r²SCAN gives TiC (titanium carbide) (No. 194) a formation energy of -0.53 eV/atom. In the lab, TiC (NaCl type, Fm-3m) shows a formation enthalpy of -185 kJ/mol (298 K).
r²SCAN gives olivine-type Mn$_2$GeSe$_4$ a volume of 23.5 Å³/atom. In the lab, it shows a volume of 23.35 Å³/atom (diffraction).
r²SCAN gives Hg$_4$PbF$_6$ (No. 129) a density of 9.46 g/cm³ and a cohesive energy of 2.56 eV/atom.
derived from the RPA on formation and cohesion (on PBEsol's orbitals) predicts that Ni$_2$Li$_3$Si$_2$ (No. 166) has a formation energy per Li atom by the RPA of -0.91 eV.
r²SCAN+rVV10 gives VLi$_4$O$_2$F$_3$ (No. 194) a formation energy of -2.97 eV/atom.
r²SCAN gives Np2Ti (P6/mmm) a bulk modulus of 64 GPa.
r²SCAN gives Ti$_2$MnZnO$_6$ (No. 146) a formation energy of -2.71 eV/atom.
r²SCAN gives Ni$_3$Cr$_3$SiP$_2$ (No. 189) a formation energy of -0.55 eV/atom.
GGA-PBE predicts that Na6O(CO3)2 (P-3) has a magnetic moment of 0.00 μB/atom.
a fit to the RPA's screening (on r²SCAN's bands) gives AgBiI4 (P2/m) an inverse range of the screening of 1.17 Å⁻¹.
r²SCAN gives Pd$_2$RbGe$_2$ (No. 139) a density of 6.03 g/cm³, a cohesive energy of 3.70 eV/atom and a states at Fermi level of 0.415 per eV per atom.
r²SCAN gives MgAgAs-type PtTiGe a density of 9.97 g/cm³ and a cohesive energy of 5.72 eV/atom.
r²SCAN+rVV10 gives Ga2SeS (P63mc) a formation energy of -0.71 eV/atom.
r²SCAN+rVV10 gives SnTiF$_8$ (No. 7) an exfoliation energy of 19.5 meV/Å² and an exfoliation energy without the dispersion term of 7.6 meV/Å².
r²SCAN+U predicts that FeAmO3 (Pnma) has a formation energy of -2.54 eV/atom.
r²SCAN predicts that V$_2$ZnCdO$_6$ (No. 2) has a bulk modulus of 92 GPa.
r²SCAN gives CeCsS$_2$ (No. 166) a volume of 32.1 Å³/atom.
QSGW predicts that RhAsS (P213) has a computed band gap of 1.84 eV. Experimentally, RhAsS (phase not stated) has a band gap of 1.2 eV.
HSEsol gives PtRb$_2$Br$_5$ (No. 139) a computed least direct gap of 1.04 eV, a computed band gap with spin-orbit coupling of 0.98 eV, a density of 4.56 g/cm³ and an energy above competing phases of 23 meV/atom.
r²SCAN+rVV10 gives HoSeF (Pnma) a formation energy of -3.26 eV/atom.
r²SCAN predicts that ullmannite nickel antimony sulfide has a density of 6.76 g/cm³, an energy above competing phases of -12 meV/atom, a cohesive energy of 3.73 eV/atom and a states at Fermi level of 0.40 per eV per atom. Experimentally, NiSbS (P213) has a density of 6.65 g/cm³ (ullmannite, specific gravity of mineral).
HSE06 gives AlNaTe$_2$ (No. 140) a magnetic moment of 0.00 μB/atom.
HSE06 predicts that Rb4LiAgO4 (C2/m) has a computed band gap of 2.76 eV.
GGA-PBE predicts that GaCaGeH (No. 156) has a magnetic moment of 0.00 μB/atom.